First-principles data

- monoclinic K2SrMg2S4 (C2/m): GGA-PBEsol volume 26.3 Å^3/atom
- tetragonal Sr3In (P4/mmm): r2SCAN meta-GGA volume 44.9 Å^3/atom
- tetragonal AlLaZnIn2 (I4mm): HSE06 hybrid DFT density of states within about 0.2 eV of the Fermi energy 0.218 states/eV per atom
- orthorhombic InAlPAs (Pmm2): PET-OMAD-S (machine-learned potential) (remark: without LO-TO splitting) ω_max(Γ) 406 cm^-1
- tetragonal Sc2CuAuC (P4/mmm), under 4 GPa pressure: HSE03 lowest Γ-point phonon frequency excluding acoustic modes (imaginary reported as negative) 69.88 cm^-1
- triclinic AgTlSnCl3F3 (P1): SevenNet-l3i5 (machine-learned potential) formation energy per atom -1.52 eV per atom
- ilmenite-type calcium stannate, under biaxial strain of +1% in the (0001) plane: r2SCAN meta-GGA (remark: without LO-TO splitting) ω_max(Γ) 613 cm^-1
- HfPt4Se9Te (P3m1): r²SCAN+rVV10 (remark: without LO-TO splitting) ω_max(Γ) 234 cm^-1
- orthorhombic LaWO4 (Cmmm): MACE-MPA-0 (machine-learned potential) shear modulus (VRH average) 49.06 GPa, E_Hill 132.5 GPa, Hill-averaged Poisson ratio 0.350, longitudinal acoustic velocity (polycrystalline average) 5.470 km/s, aggregate shear-wave velocity VS 2.626 km/s, Debye temperature from elastic wave velocities 356.1 K
- Cu2CrBr6 (R-3): r²SCAN+rVV10 formation energy per atom -0.88 eV per atom
- tetragonal Tl2SrSnTe4 (I-42m): HSE06 hybrid DFT ρ 6.574 g/cm3, average nearest-neighbor distance ⟨dNN⟩ 3.013 angstrom, a-axis length 8.388 angstrom, lattice constant c 8.080 angstrom, mean bond length between the Tl site and its 14 nearest neighbours 3.875 angstrom
- cubic Ba2As (Fm-3m): GGA-PBEsol (remark: doubtful: two programs disagree under PBEsol) λ 0.390
- CdHg3ZnS5 (R3m), at 0.5 GPa: HSE06 hybrid DFT theoretical E_gap 0.93 eV
- monoclinic Y3ScGe4 (Cm): r2SCAN meta-GGA density of states within about 0.4 eV of the Fermi energy 0.476 states/eV per atom, ω_max(Γ) of the simulation cell 223.0 cm^-1, ScGe–YGe mixing energy (Cmcm endmembers as reference) 22.89 meV/atom
- Ba3Sr3Te2Se4 (C2): GGA-PBEsol (remark: doubtful) average electron effective mass 0.38 m_0
- rutile tin dioxide, +1.2% shear deformation between [001] and [110]: GGA-PBEsol (remark: without LO-TO splitting) ω_max(Γ) 733 cm^-1; vs experiment: unstrained SnO2 (P42/mnm): highest zone-centre phonon = 781 cm⁻¹ (Raman)
- tetragonal ordered AlP0.8As0.2 (I-4): PET-OMat-S (machine-learned potential) elastic tensor component C44 58.29 GPa, Hill-averaged Poisson ratio 0.260, empirically estimated Vickers hardness 6.864 GPa, longitudinal acoustic velocity (polycrystalline average) 7.354 km/s, aggregate shear-wave velocity VS 4.187 km/s, Debye temperature from elastic wave velocities 499.3 K
- rhombohedral CaMgPH (R-3m): HSE03 lowest Γ-point phonon frequency excluding acoustic modes (imaginary reported as negative) 124.3 cm^-1
- trigonal In3Ga5Se5S3 (P3m1), under 2 GPa pressure: rVV10 lowest Γ-point phonon frequency excluding acoustic modes (imaginary reported as negative) 17.42 cm^-1
- orthorhombic YIn2AlN4 (Pmm2): HISS harmonic mean of the directional hole effective masses 1.704 m_0, shear modulus (VRH average) 59.05 GPa, E_Hill 156.9 GPa, ω_max(Γ) of the simulation cell 721.1 cm^-1, Hill-averaged Poisson ratio 0.329, longitudinal acoustic velocity (polycrystalline average) 6.306 km/s
- hexagonal CaPd5 (P6/mmm), constrained to the SrPd5 lattice: WC+SOC density of states within about 0.2 eV of the Fermi energy 0.908 states/eV per atom
- monoclinic CdHgZn2S4 (Cm): HSE06 hybrid DFT (remark: without LO-TO splitting) ω_max(Γ) 315 cm^-1
- RuAlCl6 (R-3m), +1% uniaxial strain along [0001]: r²SCAN+rVV10 (remark: not the ground state) volume 30.3 Å^3/atom
- wurtzite gallium phosphide (P6_3mc), uniaxially strained by +1.6% along [11-20], zero transverse strain: DD-RSH-CAM theoretical direct band gap 2.029 eV; vs experiment: GaP (P63mc): band gap = 2.19 eV (nanostructure, film, 10 K, photoluminescence excitation)